{"formula": "1T-PdTe2", "case": "+3.38% shear deformation between [1-100] and [0001]", "xc": "DFT-PBEsol", "average DOS within approximately ±0.2 eV of the Fermi level [states/eV per atom]": 0.477, "E(ε) − E(0) [meV per atom]": 1.801, "shearing stress (τ) [GPa]": 0.801}
{"formula": "Zr2TaCo2Si3", "sg": "Cmc21", "xc": "DFT-r2SCAN", "remark": "doubtful: it includes the strain energy of another functional's geometry", "heat of formation [eV/atom]": -0.8}
{"formula": "L10 FeNi", "sg": "P4/mmm", "xc": "PET-OMat-S (machine-learned potential)", "volume per atom [A^3/atom]": 11, "measured": "volume = 11.49 Å³/atom (diffraction)"}
{"formula": "Mg2NiCd2Zn", "sg": "F222", "case": "+2% axial strain in the [100] direction", "xc": "DFT-PBEsol", "volume per atom [A^3/atom]": 18}
{"formula": "HfMoCo2Si2", "sg": "Pmc21", "xc": "DFT-PBE", "volume per atom [A^3/atom]": 13}
{"formula": "Cs2CdSeSO6", "sg": "R3m", "xc": "LAK", "theoretical direct gap E_g,dir [eV]": 3.978}
{"formula": "ordered CdS0.25Se0.5Te0.25", "sg": "Pm", "case": "-2% (001) biaxial strain", "xc": "DFT-PBEsol", "E(ε) − E(0) [meV per atom]": 5.331, "avg. in-plane stress (+ = tension) [GPa]": -1.362}
{"formula": "ordered W0.25Mo0.75Se0.5Te1.5", "sg": "P3m1", "case": "-2.4% (0001) biaxial strain", "xc": "r2SCAN+rVV10", "electron effective mass m* [m₀]": 0.70}
{"formula": "TiSiO4", "sg": "Cmmm", "case": "+2% (001) biaxial strain", "xc": "DFT-PBEsol", "E(ε) − E(0) [meV per atom]": 9.135, "avg. in-plane stress (+ = tension) [GPa]": 8.087}
{"formula": "ZrSiTe", "sg": "P4/nmm", "case": "+1% (100) biaxial strain", "xc": "DFT (LDA)", "remark": "without LO-TO splitting", "highest optical phonon frequency at Γ [1/cm]": 337}
{"formula": "ordered Ba0.5Ca0.5HfO3", "sg": "Pm", "case": "+0.75% axial strain in the [010] direction", "xc": "DFT-PBEsol", "E(ε) − E(0) [meV per atom]": 0.526, "σ (uniaxial, tension positive) [GPa]": 1.621}
{"formula": "ordered Mg2HfSi0.5Ge0.5N4", "sg": "P1", "xc": "SevenNet-l3i5 (machine-learned potential)", "volume per atom [A^3/atom]": 13}